Computed values

When SrIn2O4 (Pnma) is measured, a = 9.809, b = 3.265, c = 11.449 Å (diffraction, on the paper's own axes). We ran PBEsol on calcium ferrite-type strontium indate and found that its a-axis lattice constant is 9.810 angstrom and its unit-cell parameter c is 11.497 angstrom. In the lab, Cs5P5Se12 (P-4) shows a = 13.968, c = 7.546 Å (292 K, diffraction). We ran r2SCAN on Cs5P5Se12 (P-4) and found that its a-axis lattice constant is 14.172 angstrom and its unit-cell parameter c is 7.631 angstrom. We ran r2SCAN on H4B2O4 (P21/c) and found that its a-axis lattice constant is 7.407 angstrom, its lattice constant b is 7.648 angstrom, its unit-cell parameter c is 7.050 angstrom and its β is 116.18 degrees. Experimentally, InI (Cmcm) has a = 4.763, b = 12.781, c = 4.909 Å (diffraction, on the paper's own axes). When InI (Cmcm) is calculated with optB86b-vdW, the a-axis lattice constant is 4.778 angstrom, the lattice constant b is 12.716 angstrom and the unit-cell parameter c is 4.805 angstrom. Experimentally, CdTeO3 (Pnma) has a = 7.458, b = 14.522, c = 11.046 Å (293 K, diffraction, on the paper's own axes). When beta-cadmium tellurite (Pnma, orthorhombic) is calculated with revPBE, the a-axis lattice constant is 7.925 angstrom, the lattice constant b is 14.731 angstrom and the unit-cell parameter c is 11.513 angstrom. We ran vdW-DF-cx on triclinic Cs₂In₂(Te₄O₁₀)(TeO₃)₂ (P1̄, triclinic) and found that its a-axis lattice constant is 5.813 angstrom, its lattice constant b is 7.759 angstrom, its unit-cell parameter c is 11.193 angstrom, its angle between the b and c axes is 79.13 degrees, its β is 89.47 degrees and its interaxial angle gamma is 69.46 degrees. Experiment gives CaZrO3 (Pnma) a = 5.761, b = 8.021, c = 5.594 Å (on the paper's own axes). We ran optB86b-vdW on orthorhombic CaZrO3 (Pnma) and found that its a-axis lattice constant is 5.773 angstrom, its lattice constant b is 8.009 angstrom and its unit-cell parameter c is 5.572 angstrom. When Cu2MnIn (Fm-3m) is measured, a = 6.21 Å (L2_1 Heusler). When Heusler Cu₂MnIn is calculated with revPBE+D3, the a-axis lattice constant is 6.080 angstrom. Experimentally, Cs2CdGe3S8 (P212121) has a = 7.419, b = 12.51, c = 17.084 Å (293 K, diffraction, on the paper's own axes). We ran r2SCAN0 on orthorhombic Cs₂CdGe₃S₈ (P2₁2₁2₁, orthorhombic) and found that its a-axis lattice constant is 7.480 angstrom, its lattice constant b is 13.051 angstrom and its unit-cell parameter c is 17.136 angstrom. As measured, ScIr2 (Fd-3m) has a = 7.346 Å (C15 Cu2Mg type). When C15 ScIr₂ is calculated with r2SCAN+rVV10, the a-axis lattice constant is 7.338 angstrom. Experiment gives V3Si (Pm-3n) a = 4.732 Å (diffraction). When cubic trivanadium silicide is calculated with HSEsol, the a-axis lattice constant is 4.621 angstrom. As measured, BaB6 (Pm-3m) has a = 4.268 Å (cubic hexaboride). We ran RPBE on cubic BaB₆ (barium hexaboride) (Pm3̄m, cubic) and found that its a-axis lattice constant is 4.299 angstrom.